Computed values

We ran r2SCAN+rVV10 on Sc2ZrO4F2 [Pbca] and found that its bulk modulus is 192 GPa.

We ran r²SCAN on ThFe10Ge2 [Immm] and found that its bulk modulus is 139 GPa.

We ran r²SCAN on Zn3Fe2SiS8 [P-4] and found that its bulk modulus is 47 GPa.

When Ga5P3Se2S [Pmm2] is calculated with r²SCAN, the bulk modulus is 61 GPa.

When AuIrSe4 [P2/m] (no spin) is calculated with r2SCAN+rVV10, the bulk modulus is 60 GPa.

When Mn2NiCu [I4/mmm] is calculated with r²SCAN, the bulk modulus is 134 GPa.

When CaCo2AlSi2 [Amm2] is calculated with r²SCAN, the bulk modulus is 119 GPa.

We ran r²SCAN on Ti11B18C2 [R-3m] and found that its bulk modulus is 260 GPa.

When BaHgO2 [I4/mcm] is calculated with r²SCAN, the bulk modulus is 62 GPa.

We ran r2SCAN+rVV10 on dibismuth triselenide [P21/c] and found that its bulk modulus is 33 GPa. Experimentally, Bi2Se3 (rhombohedral tetradymite, R-3m) has a bulk modulus of 53 GPa (300 K, high-pressure powder XRD).

When Sr3Ti2TcO9 [P-3m1] is calculated with r2SCAN+U, the bulk modulus is 189 GPa.

When Li2CoO2 [P42/nmc] is calculated with r2SCAN+U, the bulk modulus is 97 GPa.

We ran r²SCAN on YAuGe [P63mc] and found that its bulk modulus is 100 GPa.

When VCo2Ni6Si2 [Immm] is calculated with PBEsol, the bulk modulus is 223 GPa.

We ran PBEsol on Zr3Ti2Fe2Pd4Sn5 [P42/nmc] and found that its bulk modulus is 137 GPa.

We ran r²SCAN on Sc3MoN4 [C2] and found that its bulk modulus is 227 GPa.